r²SCAN run on Sc2Ti2CBi2 [I4/mmm, tetragonal] finished: calculated band-gap energy = 0.00 eV
HSE run on TiV2C2 [Immm], (010) surface, 4.0 Å film finished: calculated band-gap energy = 0.00 eV
r²SCAN+D3(BJ) run on Sn3Ge2Si(100) slab [I-4m2, tetragonal], 4.3-Å-thick slab passivated with hydrogen finished: calculated band-gap energy = 1.87 eV
GGA-PBEsol run on PtNi3Al6(11-20) slab [P3m1, trigonal], 4.1-Å-thick slab finished: calculated band-gap energy = 0.00 eV
AM05 run on Mg5Zr3Ta [Imm2, orthorhombic] finished: calculated band-gap energy = 0.00 eV
HSE run on In2Al6AsPSb6 [Cm, monoclinic] finished: calculated band-gap energy = 0.80 eV
TASK run on BaLa4 [I4/mmm] finished: calculated band-gap energy = 0.00 eV
HSEsol+SOC run on LaBrI2(001) slab [P21/m, monoclinic], 15.0-Å-thick slab finished: calculated band-gap energy = 3.39 eV
HISS run on Ti2Pd2In [P4/mbm, tetragonal] finished: calculated band-gap energy = 0.00 eV
GGA-PBEsol run on MoRhCo2(11-20) slab [P3m1, trigonal], 5.3-Å-thick slab finished: calculated band-gap energy = 0.00 eV
r²SCAN run on Ca2Mg3Au2Ga(010) slab [Cm, monoclinic], 10.9-Å-thick slab finished: calculated band-gap energy = 0.00 eV
HSE run on Ir4CoRu4 [Imm2] finished: calculated band-gap energy = 0.00 eV
HSE12s run on Ta2Mo3 [R-3m], (0001) surface, 9.3 Å film finished: calculated band-gap energy = 0.00 eV
HISS run on ordered Zr0.4Ti0.6N(010) slab [Immm, orthorhombic], 4.4-Å-thick slab finished: calculated band-gap energy = 0.00 eV
GGA-PBEsol run on Sr3P2 (strontium phosphide) [P-3m1, trigonal], (10-10)-oriented surface, 13.2-Å-thick slab finished: calculated band-gap energy = 0.00 eV
HSE run on ZrAuZn2 [Fm-3m, cubic] finished: calculated band-gap energy = 0.00 eV
HSE run on CaPdNiP2, thin film exposing the (100) face, slab thickness of about 8 Å finished: calculated band-gap energy = 0.00 eV
BLYP run on ordered Ga0.5Al0.5Sb(110) slab [I-42d, tetragonal], 17.4-Å-thick slab finished: calculated band-gap energy = 0.73 eV
HSE run on In3GaP2Sb2(11-20) slab [R3m, rhombohedral], 8.6-Å-thick slab finished: calculated band-gap energy = 1.62 eV
GGA-PBEsol run on Ag2CdSnTe4 [Fmm2, orthorhombic] finished: calculated band-gap energy = 0.00 eV
DFT-LDA run on TiCu4 [I4/m, tetragonal] finished: calculated band-gap energy = 0.00 eV
HSE run on NbIr(001) slab [P21/m, monoclinic], 4.9-Å-thick slab finished: calculated band-gap energy = 0.00 eV; vs experiment: bulk NbIr (phase not stated): band gap = 0 eV (a metal, no gap)
HSE12s run on Mg4La5Al [P4/mmm], (110) surface, 5.5 Å film finished: calculated band-gap energy = 0.00 eV
HSE run on WAg [Cmme] finished: calculated band-gap energy = 0.00 eV
HSE12 run on CuIn2PSe2(100) slab [I-4m2, tetragonal], 4.1-Å-thick slab finished: calculated band-gap energy = 1.71 eV
HLE17 run on In2Ga2TeSe2S [Pm, monoclinic] finished: calculated band-gap energy = 1.04 eV
r²SCAN-L run on VCr8 [I4/mmm, tetragonal] finished: calculated band-gap energy = 0.00 eV
HISS run on Mg3Zn2In(110) slab [P4/mmm, tetragonal], 9.2-Å-thick slab finished: calculated band-gap energy = 0.00 eV
r²SCAN run on PdCrO4 [Cmmm], (010) surface, 9.5 Å film finished: calculated band-gap energy = 0.00 eV
HSE run on Cs2HgSnTe4(100) slab [I-42m, tetragonal], 4.5-Å-thick slab finished: calculated band-gap energy = 2.22 eV
r²SCAN run on In2S3 (indium(III) sulfide) [Imm2, orthorhombic] finished: calculated band-gap energy = 1.24 eV; vs experiment: In2S3 (I41/amd): band gap = 2.12 eV (powder, optical characterisation)
HSE run on Mg4Rh3Cu(100) slab [I4/mmm, tetragonal], 6.6-Å-thick slab finished: calculated band-gap energy = 0.00 eV